Computed values

r²SCAN gives CsC9 (P6/mmm) an energy of formation of -0.07 eV/atom.
HSE06+D3 predicts that Cs2S (P63/mmc) has a volume of 42.3 Å³/atom. Measurements on Cs2S (Pnma) find a volume of 39.93 Å³/atom (diffraction).
r²SCAN predicts that Ba3Lu4O9 (R3) has a density of 8.07 g/cm³ and a cohesive energy of 6.55 eV/atom.
r²SCAN gives the (20-21) surface of hcp Ag (P63/mmc) a surface energy of 0.98 J/m2. When Ag (Fm-3m) is measured, the mean surface energy is 1.14 J/m² (crystal-vapor).
r²SCAN predicts that Ca2C3 (C2/m) has a density of 2.65 g/cm³, an energy above competing phases of -147 meV/atom and a cohesive energy of 5.68 eV/atom.
r²SCAN predicts that Lu5Si4 (P21/c) has an energy of formation of -0.79 eV/atom.
r²SCAN gives Ga7AlO12 (P-1) a bulk modulus of 185 GPa.
DD-RSH-CAM with spin-orbit coupling predicts that CsGaSe2 (C2/c) has a computed excess of the least direct gap over the band gap by DD-RSH-CAM of 0.03 eV.
PBEsol gives Zr13Nb3N16 (Pm-3m) a shear modulus of 156 GPa and a Young's modulus of 395 GPa.
r²SCAN gives the Hf3V2Si3(0001) surface (P63/mcm) a work function of 3.76 eV.
r2SCAN+U gives LaBi11W4Te4O42 (P1) (remark: the crystal is unstable) an energy to give off O2 of 1.09 eV per molecule.
r²SCAN gives Ca2La2CuSb4S12 (P1) a net moment of 0.00 μB/atom.
r²SCAN gives the Na2RhF6(0001) surface (P-31m) (another termination) a surface energy of 0.67 J/m2.
r²SCAN gives alpha-SnO (P4/nmm) a shear modulus of 25 GPa and a Young's modulus of 62 GPa.
r2SCAN with independent particles and HSE06's gap, at long wavelengths predicts that Sc2Ge2O7 (Fd-3m) (gap: HSE06, wavelength: 589, thickness: 500) has a long-wave refractive index by independent particles of 1.99 and a long-wave birefringence by independent particles of 0.000. Experiment gives Sc2Ge2O7 (C2/m) a refractive index of 1.847.
HSE06 gives Be2Al5Si2As9 (C2221) an energy of formation of -0.45 eV/atom.
r²SCAN predicts that ZrInB (P-3m1) has a density of 7.13 g/cm³, an energy above competing phases of 114 meV/atom, a cohesive energy of 5.38 eV/atom and a states at Fermi level of 0.63 per eV per atom.
r²SCAN predicts that YScGa2 (Cmcm) has a volume of 21.9 Å³/atom.
PBEsol gives Ti7C6Te (P63/mmc) a bulk modulus of 221 GPa.
r²SCAN predicts that the Cu7Si6O18(10-11) surface (R3) has a surface energy of 0.66 J/m2.
r²SCAN gives PdTl2 (I4/mmm) a net moment of 0.00 μB/atom.
HSE06 predicts that Ta5NbIr4Pt2Al4Sb2 (C2) has a computed least direct gap of 0.31 eV and a computed band gap with spin-orbit coupling of 0.35 eV.
r2SCAN+rVV10 gives La4Bi3Te (I4/mmm) an energy of formation of -1.47 eV/atom.
r²SCAN gives Tb3Co2Ge3 (Cmcm) a density of 8.79 g/cm³, an energy above competing phases of 11 meV/atom and a states at Fermi level of 0.32 per eV per atom.